Calculated properties

## boron nitride (space group #216)
PBE0 results
theoretical smallest direct gap: 11.29 eV
lab value: BN (hexagonal (layered), P63/mmc): smallest direct gap 6.42 eV (film, 300 K, photocurrent excitation spectroscopy)

## Au3W (space group #59), ε_[010] = +1.5%, uniaxial
HSE results
density of states within about 0.2 eV of the Fermi level: 0.799 states/eV per atom
energy relative to the unstrained cell: 1.085 meV/atom
uniaxial stress, positive in tension: 1.360 GPa

## Fe3Pt2CoMn2 (space group #38)
PET-OMat-S (machine-learned potential) results
remark: without LO-TO splitting
highest zone-center phonon frequency: 268 cm⁻¹

## Zn3MgO4 (space group #8)
LAK results
mean electron effective mass: 0.26 electron masses

## tetragonal H4NI
HSE06+D3(BJ) results
formation energy: -0.61 eV per atom
lab value: H4NI (Fm-3m): formation enthalpy -48.43 kcal/mol (298 K)

## Al3Cu3MoNb (space group #25)
r²SCAN results
density: 6.723 g/cm³
mean distance to the nearest neighbour: 2.624 Å
lattice constant a: 3.800 Å
lattice constant b: 3.905 Å
lattice constant c: 7.664 Å
mean distance from the Cu site to its 14 nearest neighbours: 2.844 Å

## bismuth oxysulphide (space group #58), 6 GPa
RS-DDH results
theoretical band gap: 1.32 eV

## In2La4O (space group #139)
MACE-MPA-0 (machine-learned potential) results
lowest optical phonon at the zone centre (negative if imaginary): 39.83 cm⁻¹

## Sn2MgPb2Te5 (space group #166)
GGA-PBEsol results
volume: 31.1 Å³ per atom

## Ir2Nb5Zr (space group #115)
r²SCAN results
density: 11.19 g/cm³
mean distance to the nearest neighbour: 2.659 Å
lattice constant a: 5.182 Å
lattice constant c: 5.197 Å
mean distance from the Zr site to its 14 nearest neighbours: 3.018 Å

## Sn5SSe3Te (space group #107), ε_[001] = +1%, uniaxial
HSE results
lattice constant a: 4.274 Å
lattice constant c: 31.00 Å
density: 5.809 g/cm³
mean distance to the nearest neighbour: 2.826 Å
shortest distance from Te to its first shell of neighbours: 3.054 Å
longest distance from Te to its first shell of neighbours: 3.392 Å

## Pb2HgS3 (space group I4/mmm)
r²SCAN results
density: 7.726 g/cm³
mean distance to the nearest neighbour: 2.632 Å
lattice constant a: 4.229 Å
lattice constant c: 17.09 Å
mean distance from the Hg site to its 6 nearest neighbours: 2.846 Å

## GaAl5P5As (space group P3m1), -3.6% biaxial strain in the (0001) plane, other dimensions held
GGA-PBEsol results
hole mass (harmonic mean over directions): 0.373 m_e
energy relative to the unstrained cell: 37.90 meV/atom
mean in-plane stress, positive in tension: -8.648 GPa

## Sn2HfS2Se4 (space group #156)
HSE06+D3(BJ) results
theoretical band gap: 1.28 eV

## hexaindium heptasulfide (space group #11), (010)-plane biaxial strain: -1.5%
PET-OMat-S (machine-learned potential) results
volume: 23.6 Å³ per atom
lab value: unstrained In6S7 (P21/m): volume 22.86 Å³/atom (diffraction)

## CoFeSi (space group #62), (010)-plane biaxial strain: +2.4%
MACE-MPA-0 (machine-learned potential) results
energy relative to the unstrained cell: 10.85 meV/atom
mean in-plane stress, positive in tension: 6.084 GPa

## Pt2BaP (space group #141)
PET-OMat-S (machine-learned potential) results
volume: 26.9 Å³ per atom

## WVZr (space group #74)
r²SCAN results
lattice constant a: 5.281 Å
lattice constant b: 5.326 Å
lattice constant c: 7.459 Å
density: 10.32 g/cm³
mean distance to the nearest neighbour: 2.793 Å
shortest distance from V to its first shell of neighbours: 2.644 Å

## dinickel boride (space group #140), ε_[001] = +0.5%, uniaxial
PET-OMAD-S (machine-learned potential) results
energy relative to the unstrained cell: 0.174 meV/atom
uniaxial stress, positive in tension: 1.326 GPa

## AuCs2H5 (space group #107)
GGA-PBEsol results
theoretical band gap: 1.28 eV

## Ni2AgSn (space group Ama2)
GGA-PBEsol results
formation energy: -0.02 eV per atom

## NiZn5Se8 (space group #216)
GGA-PBEsol results
volume: 20.3 Å³ per atom

## Cd2Ag3LiGe2S4Se4 (space group #5)
PET-MAD-S 1.6 (machine-learned potential) results
lowest optical phonon at the zone centre (negative if imaginary): 25.51 cm⁻¹

## Ni2Ca5Sr3S12 (space group #155), (11-20)-plane biaxial strain: -2.4%
PET-OMAD-S (machine-learned potential) results
volume: 20.5 Å³ per atom

## CrB-type ZrCu
PET-MAD-S 1.6 (machine-learned potential) results
formation energy: -0.14 eV per atom

## MnB4 (space group Pnnm), +2% biaxial strain in the (100) plane
AM05 results
density of states within about 0.2 eV of the Fermi level: 0.189 states/eV per atom
spin polarisation near the Fermi level: -21.11 %
largest spin moment on one atom: 0.572 μB

## TaSnTiS6 (space group #156), ε_[11-20] = +0.5%, uniaxial
r²SCAN+D3(BJ) results
lattice constant a: 3.482 Å
lattice constant c: 17.54 Å
density: 4.851 g/cm³
mean distance to the nearest neighbour: 2.480 Å
shortest distance from Ti to its first shell of neighbours: 2.432 Å
longest distance from Ti to its first shell of neighbours: 2.441 Å

## C8H6F3NO (space group P-1)
PET-OMat-S+D3(BJ) (machine-learned potential) results
volume: 10.0 Å³ per atom
lab value: volume 10.30 Å³/atom (150 K, diffraction)

## HgZn2SSe2 (space group #36)
r²SCAN50 results
theoretical smallest direct gap: 4.320 eV

## AlCu6La2 (space group #164)
GGA-PBEsol results
density of states within about 0.2 eV of the Fermi level: 0.542 states/eV per atom

## AlRu5Ti4 (space group #123)
GGA-PBEsol results
formation energy: -0.75 eV per atom

## Sr4PbTe5 (space group I4/mmm)
GGA-PBEsol results
theoretical band gap: 1.35 eV